Computed values

When tetragonal ZrCuSi₂ in P4/nmm is calculated with AM05, the density of states within about 0.2 eV of the Fermi level is 0.401 states/eV per atom.
We ran r²SCAN+D3(BJ) on monoclinic NbMo₃S₇Se in Pm (-3% equibiaxial strain in (001)) and found that its lattice constant a is 5.431 Å, its lattice constant b is 3.135 Å, its lattice constant c is 12.39 Å, its density is 5.385 g/cm³, its mean distance to the nearest neighbour is 2.401 Å and its shortest distance from Mo to its first shell of neighbours is 2.382 Å.
We ran MACE-MPA-0 (machine-learned potential) on orthorhombic Ni₂GeSi in Pmc2₁ (-2.4% equibiaxial strain in (001)) and found that its volume is 12.6 Å³/atom.
When orthorhombic NaAgH₂O₂ in P2₁2₁2 (uniaxial strain ε = +3% along [100]) is calculated with GGA-PBE (remark: doubtful), the hole mass (harmonic mean over directions) is 1.604 m_e.
Experimentally, Te (A8, P3121) has a density of 6.2 g/cm³ (293 K). We ran PBE+D3(BJ) on tetragonal tellurium in P4/mmm and found that its density is 6.764 g/cm³, its mean distance to the nearest neighbour is 3.136 Å, its lattice constant a is 3.160 Å, its lattice constant c is 3.136 Å and its shortest distance from Te to another atom is 3.136 Å.
We ran GGA-PBEsol on trigonal CaZn₂P₂ in P3̄m1 (+1% equibiaxial strain in (0001)) (remark: without LO-TO splitting) and found that its top optical phonon is 295 cm-1.
We ran PET-MAD-S 1.6+D3(BJ) (machine-learned potential) on Y3Al5N8 in Cmm2 (remark: without LO-TO splitting) and found that its top optical phonon is 745 cm-1.
Experiment gives ZnS (P63mc) a band gap of 3.85 eV (4H). When 4H-zinc monosulfide (initial space group P63mc) is calculated with GGA-PBEsol, the calculated smallest direct gap is 2.432 eV.
When tetragonal Fe₂Co₂PtNi₃ in P4mm is calculated with GGA-PBE, the energy of formation is -0.10 eV/atom.
We ran WC on orthorhombic SrPdGa₃ in Cmcm and found that its density of states within about 0.2 eV of the Fermi level is 0.309 states/eV per atom.
We ran MACE-MPA-0 (machine-learned potential) on orthorhombic PbSrZr₂O₆ in Amm2 and found that its energy relative to the Cmmm structure is 10.78 meV/atom.
We ran GGA-PBE on a two-dimensional crystal of LiF₂ and found that its mean distance to the nearest neighbour is 1.984 Å, its height between the outermost atoms is 1.790 Å, its lattice constant a is 2.807 Å, its lattice constant b is 5.752 Å and its mean distance from the Li site to its 4 nearest neighbours is 1.991 Å.
When rhombohedral CaAl₂ZrO₆ in R32 (at 3 GPa) is calculated with GGA-PBE, the hole mass (harmonic mean over directions) is 0.979 m_e.
In the lab, LuTaO4 (P2/c) at ambient pressure shows a volume of 11.92 Å³/atom (diffraction). We ran optB88-vdW on LuTaO4 in P-4m2 (at 6 GPa) and found that its volume is 10.9 Å³/atom.
Experimentally, Si0.5Ge0.5 (diamond-type random alloy, Fd-3m) has a highest zone-centre phonon of 490 cm⁻¹ (film, 300 K, Raman scattering). We ran GFN1-xTB (tight binding) on SiGe in P3m1 (+3.6% biaxial strain in the (0001) plane, other dimensions held) (remark: without LO-TO splitting) and found that its top optical phonon is 349 cm-1.
We ran r²SCAN on cubic FeRu in Pm3̄m (+2% biaxial strain in (001), no Poisson relaxation) and found that its net moment is 0.00 μB/atom.
When monoclinic Au₄N₃Br₂Cl in C2 (uniaxial strain ε = -3% along [100]) is calculated with GGA-PBE, the calculated band gap is 0.00 eV.
When trigonal InGa₃Se₃S in P3m1 (-2.4% biaxial strain in (0001), no Poisson relaxation) is calculated with PBE+D3(BJ), the mean distance to the nearest neighbour is 2.466 Å, the shortest distance from S to its first shell of neighbours is 2.374 Å and the longest distance from S to its first shell of neighbours is 2.374 Å.
We ran GFN1-xTB (tight binding) on B20 CoSi in P213 (+2.4% biaxial strain in the (111) plane, other dimensions held) and found that its energy relative to the unstrained cell is 16.43 meV/atom and its mean in-plane stress, positive in tension is 8.832 GPa.
When monoclinic AlIn₃N₂As₂ in Pm is calculated with SCAN, the density of states within about 0.2 eV of the Fermi level is 0.103 states/eV per atom.
We ran PBE0@PBE on 3R-moly disulfide (+1.5% equibiaxial strain in (0001)) and found that its calculated smallest direct gap is 2.725 eV.
We ran GGA-PBE on rhombohedral NaVSe₂ in R3̄m and found that its energy of formation is -0.86 eV/atom.
We ran rigid-ion Morse (force field) on ScZnAlO4 in R3m and found that its lowest optical phonon at the zone centre (negative if imaginary) is 129.8 cm⁻¹.
We ran GGA-PBE on tetragonal HfMoN₂ in P4/mmm (keeping the TiMoN₂ lattice) and found that its mean distance to the nearest neighbour is 2.143 Å and its mean distance from the Hf site to its 6 nearest neighbours is 2.147 Å.
We ran GGA-PBE on tetragonal MoIrO₆ in P4/mmm and found that its calculated band gap is 0.00 eV.
When HfNiGe2 in Pmn21 (+1.2% uniaxial strain along [001]) is calculated with GGA-PBEsol, the density of states within about 0.2 eV of the Fermi level is 0.393 states/eV per atom, the energy relative to the unstrained cell is 1.085 meV/atom and the uniaxial stress, positive in tension is 2.067 GPa.
Measurements on YNbO4 (C2/c) find a band gap of 4.4 eV (transmittance). We ran HSE06@PBE on M-yttrium orthoniobate and found that its calculated smallest direct gap is 5.755 eV.
When orthorhombic Li₂Sn₂O₅ in Ccc2 (uniaxial strain ε = +1.5% along [010]) is calculated with mBJ, the calculated smallest direct gap is 3.763 eV.
When Mg2Pb (Fm-3m) is measured, the volume is 26.62 Å³/atom (diffraction). We ran GGA-PBEsol on trigonal dimagnesium plumbide in P3̄m1 and found that its volume is 25.0 Å³/atom.
When tetragonal Hg₆ZnS₇ in I4̄m2 is calculated with DFT-LDA, the volume is 23.9 Å³/atom.
When hexagonal close-packed elemental tantalum is calculated with revPBE, the density of states within about 0.2 eV of the Fermi level is 1.292 states/eV per atom.
When cubic sodium tetrathioantimonate in I4̄3m is calculated with PET-MAD-S 1.6 (machine-learned potential), the energy of formation is -0.96 eV/atom.